Q: What does HSE06@PBE give for the indium gallium sulfide InGaS<sub>2</sub> (R3m) (on the lattice of InGaSe2)?
A: The calculated smallest direct gap is 1.036 eV.

Q: What does HSE06@PBE give for ZrSi5N8 (I-4) (+1.5% biaxial strain in the (001) plane, other dimensions held)?
A: The calculated smallest direct gap is 4.703 eV.

Task: estimate the GW (G0W0@PBE) result for the sodium magnesium fluoride Na<sub>2</sub>MgF<sub>4</sub> (I4/mmm).
Answer: calculated smallest direct gap 10.32 eV

Task: estimate the HSE06@PBE result for chalcopyrite ZnSiAs<sub>2</sub> (I-42d).
Answer: calculated smallest direct gap 1.769 eV
In the lab, ZnSiAs2 (I-42d) shows a smallest direct gap of 2.13 eV (chalcopyrite, 300 K, A transition, pseudodirect material).

Q: What does PBE0@PBE give for the tin oxide SnO (Pmn2<sub>1</sub>) (+1% uniaxial strain along [001], other dimensions held)?
A: The calculated smallest direct gap is 3.231 eV.
In experiments on unstrained SnO (P4/nmm), the smallest direct gap is 2.5 eV.

Task: estimate the r2SCAN+rVV10 result for the lead bismuth niobium oxide Pb<sub>2</sub>BiNbO<sub>6</sub> (Amm2).
Answer: calculated smallest direct gap 2.114 eV

Q: What does HSE06@PBE give for Ge5SiN8 (R-3m) (+0.75% biaxial strain in the (11-20) plane)?
A: The calculated smallest direct gap is 3.134 eV.

Task: estimate the HSE06@PBE result for 4H-SiC (P63mc) (+1% uniaxial strain along [0001], other dimensions held).
Answer: calculated smallest direct gap 4.370 eV
Experimentally, unstrained SiC (3C, F-43m) has a smallest direct gap of 6.0 eV (298 K).

Q: What does GW (G0W0@PBE) give for Mg<sub>2</sub>SSe (P3m1)?
A: The calculated smallest direct gap is 4.432 eV.

Task: estimate the PBE0 result for zinc-blende AlP (F-43m).
Answer: calculated smallest direct gap 4.751 eV
Experimentally, it has a smallest direct gap of 3.6 eV (298 K, at zone centre).

Q: What does HSE06@PBE give for the barium mercury oxide BaHgO<sub>2</sub> (R-3m) (+2.4% uniaxial strain along [1-100], other dimensions held)?
A: The calculated smallest direct gap is 4.207 eV.

Q: What does HSEsol give for the tin oxide SnO<sub>2</sub> (P3<sub>2</sub>21)?
A: The calculated smallest direct gap is 3.336 eV.
When SnO2 (P42/mnm) is measured, the band gap is 3.6 eV (300 K, optical).